FeGdMnO₆Sr in No. 4
functional: r2SCAN+U
remark: the magnetic order is undecided
site magnetic moment (max.): 6.89 Bohr magnetons
magnetisation μ_0M: 1.54 T
energy of the lowest non-ferromagnetic order relative to the ferromagnetic state: 0.0 meV per magnetic atom

AtCrTe in No. 109
functional: r2SCAN+rVV10
site magnetic moment (max.): 3.24 Bohr magnetons
magnetisation μ_0M: 0.38 T
energy of the lowest non-ferromagnetic order relative to the ferromagnetic state: 20 meV per magnetic atom

AuSb₅Ti₃ in No. 123
functional: r2SCAN+rVV10
site magnetic moment (max.): 0.50 Bohr magnetons
magnetisation μ_0M: 0.09 T
magnitude of the spin polarisation P at the Fermi energy: 27 %
energy of the lowest non-ferromagnetic order relative to the ferromagnetic state: 7 meV per magnetic atom

GaMn₃Y₂ in No. 166
functional: r2SCAN
site magnetic moment (max.): 3.88 Bohr magnetons
magnetisation μ_0M: 0.00 T
magnitude of the spin polarisation P at the Fermi energy: 0.00 %
energy of the lowest non-ferromagnetic order relative to the ferromagnetic state: -111 meV per magnetic atom

RuSiO5 in P2
functional: r2SCAN+U
site magnetic moment (max.): 1.32 Bohr magnetons
magnetisation μ_0M: 0.00 T
energy of the lowest non-ferromagnetic order relative to the ferromagnetic state: -251 meV per magnetic atom

FeO₄Ru in No. 30
functional: r2SCAN
site magnetic moment (max.): 3.61 Bohr magnetons
magnetisation μ_0M: 0.00 T

BaMn₂P₂ in No. 139
functional: r2SCAN
site magnetic moment (max.): 3.70 Bohr magnetons
magnetisation μ_0M: 0.00 T
measured: ordered moment 4.2 μB (ThCr2Si2-type tetragonal, powder, for Mn, neutron diffraction)

CuNiW₂ in No. 147
functional: r2SCAN
remark: the magnetic order is undecided
site magnetic moment (max.): 0.50 Bohr magnetons
magnetisation μ_0M: 0.00 T
magnitude of the spin polarisation P at the Fermi energy: 0.00 %
energy of the lowest non-ferromagnetic order relative to the ferromagnetic state: -1 meV per magnetic atom

SiTi₃ in No. 121
functional: r2SCAN
remark: the magnetic order is undecided
site magnetic moment (max.): 0.36 Bohr magnetons
magnetisation μ_0M: 0.00 T
magnitude of the spin polarisation P at the Fermi energy: 0.00 %

CrNbO5 in P21/c
functional: r2SCAN+U+rVV10
remark: the magnetic order is undecided
site magnetic moment (max.): 0.81 Bohr magnetons
energy of the lowest non-ferromagnetic order relative to the ferromagnetic state: 0.2 meV per magnetic atom

F₆PtSTi in No. 59
functional: r2SCAN+U+rVV10
remark: the magnetic order is undecided
site magnetic moment (max.): 0.37 Bohr magnetons
magnetisation μ_0M: 0.07 T
magnitude of the spin polarisation P at the Fermi energy: 71 %
energy of the lowest non-ferromagnetic order relative to the ferromagnetic state: 0.0 meV per magnetic atom

C₆CrGa₅Nb₁₂ in No. 189
functional: r2SCAN
site magnetic moment (max.): 3.61 Bohr magnetons
energy of the lowest non-ferromagnetic order relative to the ferromagnetic state: -12 meV per magnetic atom

HfMnNiSi₂Ti in No. 11
functional: r2SCAN+rVV10
site magnetic moment (max.): 2.88 Bohr magnetons
magnetisation μ_0M: 0.00 T
magnitude of the spin polarisation P at the Fermi energy: 0.00 %
energy of the lowest non-ferromagnetic order relative to the ferromagnetic state: -39 meV per magnetic atom

Mn₂Sc₂Se₅ in No. 160
functional: r2SCAN+rVV10
remark: the magnetic order is undecided
site magnetic moment (max.): 4.36 Bohr magnetons
magnetisation μ_0M: 0.07 T
energy of the lowest non-ferromagnetic order relative to the ferromagnetic state: -69 meV per magnetic atom

Mg2Fe2Se5 in C2/m
functional: r2SCAN+rVV10
site magnetic moment (max.): 3.51 Bohr magnetons
magnetisation μ_0M: 0.00 T
energy of the lowest non-ferromagnetic order relative to the ferromagnetic state: -338 meV per magnetic atom

Mn₃Ti₂Zr₃ in No. 166
functional: r2SCAN
site magnetic moment (max.): 3.02 Bohr magnetons
magnetisation μ_0M: 0.07 T
magnitude of the spin polarisation P at the Fermi energy: 7 %

MnMo₂Ru₃Zn₂ in No. 224
functional: r2SCAN
site magnetic moment (max.): 3.37 Bohr magnetons
magnetisation μ_0M: 0.00 T
magnitude of the spin polarisation P at the Fermi energy: 0.00 %
energy of the lowest non-ferromagnetic order relative to the ferromagnetic state: -111 meV per magnetic atom

Cu₃La₂O₇Sr in No. 55
functional: r2SCAN+U
site magnetic moment (max.): 0.58 Bohr magnetons
magnetisation μ_0M: 0.00 T
energy of the lowest non-ferromagnetic order relative to the ferromagnetic state: -149 meV per magnetic atom

Bi₂CoO₅ in No. 12
functional: r2SCAN+U+rVV10
remark: the magnetic order is undecided
site magnetic moment (max.): 1.43 Bohr magnetons
magnetisation μ_0M: 0.19 T
magnitude of the spin polarisation P at the Fermi energy: 18 %
energy of the lowest non-ferromagnetic order relative to the ferromagnetic state: 3 meV per magnetic atom

C₁₂Ca₅Fe₄MgO₃₆ in No. 2
functional: r2SCAN
site magnetic moment (max.): 3.85 Bohr magnetons
magnetisation μ_0M: 0.00 T
energy of the lowest non-ferromagnetic order relative to the ferromagnetic state: -24 meV per magnetic atom

Cu₂La₃O₇ in No. 63
functional: r2SCAN+U
site magnetic moment (max.): 0.72 Bohr magnetons
magnetisation μ_0M: 0.00 T
energy of the lowest non-ferromagnetic order relative to the ferromagnetic state: -216 meV per magnetic atom

Li₃MgNiP₄Zn₃ in No. 215
functional: r2SCAN
remark: the magnetic order is undecided
site magnetic moment (max.): 0.61 Bohr magnetons
magnetisation μ_0M: 0.00 T
magnitude of the spin polarisation P at the Fermi energy: 0.00 %
energy of the lowest non-ferromagnetic order relative to the ferromagnetic state: -4 meV per magnetic atom

ScTa₃ in No. 12
functional: r2SCAN
remark: the magnetic order is undecided
site magnetic moment (max.): 0.48 Bohr magnetons
magnetisation μ_0M: 0.10 T
magnitude of the spin polarisation P at the Fermi energy: 0.00 %
energy of the lowest non-ferromagnetic order relative to the ferromagnetic state: 0.0 meV per magnetic atom

Bi₂FeO₆Pd in No. 1
functional: r2SCAN+U+rVV10
site magnetic moment (max.): 3.87 Bohr magnetons
magnetisation μ_0M: 0.00 T
energy of the lowest non-ferromagnetic order relative to the ferromagnetic state: -171 meV per magnetic atom

Ba6Hf3TaMoTcO18 in P4mm
functional: r2SCAN
site magnetic moment (max.): 1.47 Bohr magnetons
magnetisation μ_0M: 0.00 T

Co₃KO₄ in No. 152
functional: r2SCAN+U
site magnetic moment (max.): 2.79 Bohr magnetons
magnetisation μ_0M: 0.22 T
energy of the lowest non-ferromagnetic order relative to the ferromagnetic state: -79 meV per magnetic atom

Ba₃IrO₅ in No. 15
functional: r2SCAN
remark: the magnetic order is undecided
site magnetic moment (max.): 0.47 Bohr magnetons
magnetisation μ_0M: 0.03 T
energy of the lowest non-ferromagnetic order relative to the ferromagnetic state: 0.0 meV per magnetic atom

AlV3S6 in P-1
functional: r2SCAN
remark: the magnetic order is undecided
site magnetic moment (max.): 1.91 Bohr magnetons
magnetisation μ_0M: 0.40 T
magnitude of the spin polarisation P at the Fermi energy: 100 %

CoMoPt₂ in No. 63
functional: r2SCAN
site magnetic moment (max.): 1.94 Bohr magnetons
magnetisation μ_0M: 0.00 T
magnitude of the spin polarisation P at the Fermi energy: 0.00 %
energy of the lowest non-ferromagnetic order relative to the ferromagnetic state: -66 meV per magnetic atom

Co₂Ga₅Li₂Rh₂ in No. 166
functional: r2SCAN
site magnetic moment (max.): 0.94 Bohr magnetons
magnetisation μ_0M: 0.00 T
magnitude of the spin polarisation P at the Fermi energy: 0.00 %
energy of the lowest non-ferromagnetic order relative to the ferromagnetic state: -16 meV per magnetic atom

MnNb₂W₆ in No. 164
functional: r2SCAN
site magnetic moment (max.): 2.70 Bohr magnetons
magnetisation μ_0M: 0.00 T
magnitude of the spin polarisation P at the Fermi energy: 0.00 %
energy of the lowest non-ferromagnetic order relative to the ferromagnetic state: -8 meV per magnetic atom

Cr₄GdNaS₈ in No. 31
functional: r2SCAN
remark: the magnetic order is undecided
site magnetic moment (max.): 6.96 Bohr magnetons
magnetisation μ_0M: 0.23 T
energy of the lowest non-ferromagnetic order relative to the ferromagnetic state: 0.0 meV per magnetic atom